DFT results

- CsKPt (P63/mmc): r2SCAN+rVV10 formation energy from the elements 0.0 eV per atom
- Be2SbO2 (P21/c): r2SCAN+rVV10 cell volume per atom 15 Å³ per atom
- LiBaSF (Cmcm): HSE06 theoretical energy band gap 3.5 eV
- NaCaC2N (Cm, no. 8): r2SCAN r2SCAN product of volumetric thermal expansion coefficient and isothermal bulk modulus at 300 K 2.98 MPa/K
- Mn(OH)Cl (P6_3mc, no. 186): r2SCAN+U maximum atomic magnetic moment μ_max 4.26 μB, μ_0M_s 0.00 T, ferromagnetic stabilization energy relative to the lowest competing magnetic order -2 meV per magnetic atom
- CdZn6Al (P-6m2): r2SCAN modulus of rigidity (G) 24 GPa, modulus of elasticity 66 GPa
- Li2AgCuO2 (Fmmm, no. 69): r2SCAN calculated density 4.94 g/cm^3, atomization energy per atom 3.82 eV per atom
- iron(II) sulfide (R32, no. 155): r2SCAN calculated density 4.84 g/cm^3, E_hull (compound itself excluded from the hull) 41 meV/atom, atomization energy per atom 4.32 eV per atom; vs expt.: FeS (phase not stated): density = 4.8 g/cm³ (298 K), cohesive energy = 792 kJ/mol (heats of formation)
- MnSn2Te3 (P4/nmm): HSE06 theoretical energy band gap 0.3 eV
- RbV3Sb5 (P6/mmm, no. 191): r2SCAN+rVV10 calculated density 5.93 g/cm^3, E_hull (compound itself excluded from the hull) 6 meV/atom, atomization energy per atom 3.61 eV per atom, density of states at the Fermi energy 0.33 per eV per atom
- KLi2H3S3 (Cm): r2SCAN formation energy from the elements -0.8 eV per atom
- HfTi2Mo2 (R-3m, no. 166): PBE net magnetic moment μ 0.0 Bohr magnetons per atom
- L12 Ni3Sn (Pm-3m, no. 221): r2SCAN modulus of rigidity (G) 86 GPa, modulus of elasticity 224 GPa
- Fe3O2Br5 (Cm, no. 8): r2SCAN+U+rVV10 net magnetic moment μ 0.0 Bohr magnetons per atom
- sodium tetrafluoroferrate (P2_12_12, no. 18): r2SCAN+U cell volume per atom 13 Å³ per atom; vs expt.: NaFeF4 (P21/c): volume = 12.99 Å³/atom (diffraction)
- CaMnTc2O6 (R3, no. 146): r2SCAN+U calculated density 5.62 g/cm^3, E_hull (compound itself excluded from the hull) 32 meV/atom